Computed values

Task: estimate the MS0 result for trigonal Ga2AlP2As (No. 156) (+3.6% biaxial strain in the (0001) plane, other dimensions held).
Answer: calculated smallest direct gap 1.412 eV

Task: estimate the DD-r²SCANH result for orthorhombic B3As2Sb (No. 44).
Answer: calculated smallest direct gap 2.047 eV

Q: What does hybrid DFT (HSE06) give for orthorhombic Ba2Mg2SeS3 (No. 25) (+2% uniaxial strain along [001])?
A: The calculated smallest direct gap is 3.022 eV.

Task: estimate the DFT (LDA) result for AlB2N2P (I-4m2).
Answer: calculated smallest direct gap 1.121 eV

Q: What does DFT-PBEsol give for hexagonal LiSr2CuSb2 (No. 187)?
A: The calculated smallest direct gap is 0.761 eV.

Task: estimate the evGW0@PBEsol result for monoclinic In2GaAlP4 (No. 8) (-1.2% biaxial strain in the (100) plane).
Answer: calculated smallest direct gap 1.949 eV

Q: What does hybrid DFT (HSE06) give for monoclinic potassium sodium niobate (No. 6)?
A: The calculated smallest direct gap is 3.743 eV.

Task: estimate the hybrid DFT (HSE06) result for trigonal BeZnS2 (No. 156) (-3% uniaxial strain along [1-100]).
Answer: calculated smallest direct gap 4.209 eV

Q: What does hybrid DFT (HSE06) give for tetragonal Si7C (No. 121) (at 5 GPa)?
A: The calculated smallest direct gap is 0.935 eV.

Q: What does DD-RSH-CAM give for rhombohedral titanium nitride bromide (No. 166) (-1% uniaxial strain along [11-20])?
A: The calculated smallest direct gap is 2.781 eV.

Q: What does RS-DDH give for MoN2 (P63/mmc) (+0.8% uniaxial strain along [1-100])?
A: The calculated smallest direct gap is 1.453 eV.

Task: estimate the B3PW91 result for beta-gallium oxide (No. 12) (-1.2% biaxial strain in the (100) plane).
Answer: calculated smallest direct gap 4.491 eV
As measured, unstrained Ga2O3 (β, monoclinic, C2/m) has a smallest direct gap of 4.76 eV.

Q: What does HSE06+D3(BJ) give for monoclinic In3GaTe2SeS (No. 8) (+6.75% shear strain between [001] and [010])?
A: The calculated smallest direct gap is 1.102 eV, the energy relative to the unstrained cell is 10.54 meV/atom and the shear stress is 1.690 GPa.

Task: estimate the hybrid DFT (HSE06) result for tetragonal Mg2ZnO3 (No. 139) (+2.4% uniaxial strain along [110], other dimensions held).
Answer: calculated smallest direct gap 4.937 eV

Q: What does M06-SX give for tetragonal In2AlP2As (No. 119) (+0.8% biaxial strain in the (001) plane)?
A: The calculated smallest direct gap is 1.801 eV.

Q: What does hybrid DFT (HSE06) give for tetragonal HgMg3O4 (No. 115)?
A: The calculated smallest direct gap is 2.098 eV.

Q: What does HSE06+D3(BJ) give for rhombohedral indium monosulfide (No. 160) (on the lattice of InSe)?
A: The calculated smallest direct gap is 1.307 eV.
In the lab, unstrained InS (orthorhombic, Pnnm) shows a smallest direct gap of 2.58 eV (single crystal, 10 K, optical absorption).

Q: What does rev-vdW-DF2 give for monoclinic lithium orthotantalate (No. 12) (-2% biaxial strain in the (001) plane)?
A: The calculated smallest direct gap is 2.628 eV.
When unstrained Li3TaO4 (alloy, Fm-3m) is measured, the smallest direct gap is 4.95 eV (diffuse reflectance).

Task: estimate the RS-DDH result for monoclinic CsKSn2O3 (No. 5).
Answer: calculated smallest direct gap 2.728 eV

Q: What does revPBE0 give for hexagonal GeSiC2 (No. 187) (+1.5% uniaxial strain along [1-100])?
A: The calculated smallest direct gap is 3.073 eV.

Q: What does HISS give for rhombohedral SnGe4Se4Te (No. 160)?
A: The calculated smallest direct gap is 0.764 eV.

Task: estimate the hybrid DFT (HSE06) result for Pb2CdSe2Te (P-3m1).
Answer: calculated smallest direct gap 1.287 eV

Q: What does WC give for monoclinic AlPS2Se2 (No. 5)?
A: The calculated smallest direct gap is 1.567 eV.

Task: estimate the HSE06+D3(BJ) result for monoclinic diindium pentatelluride (No. 12).
Answer: calculated smallest direct gap 1.480 eV, hole mass (harmonic mean over directions) 0.234 m_e, shear modulus (Hill average) 17.76 GPa, Young's modulus (Hill average) 43.72 GPa and Poisson's ratio (Hill average) 0.231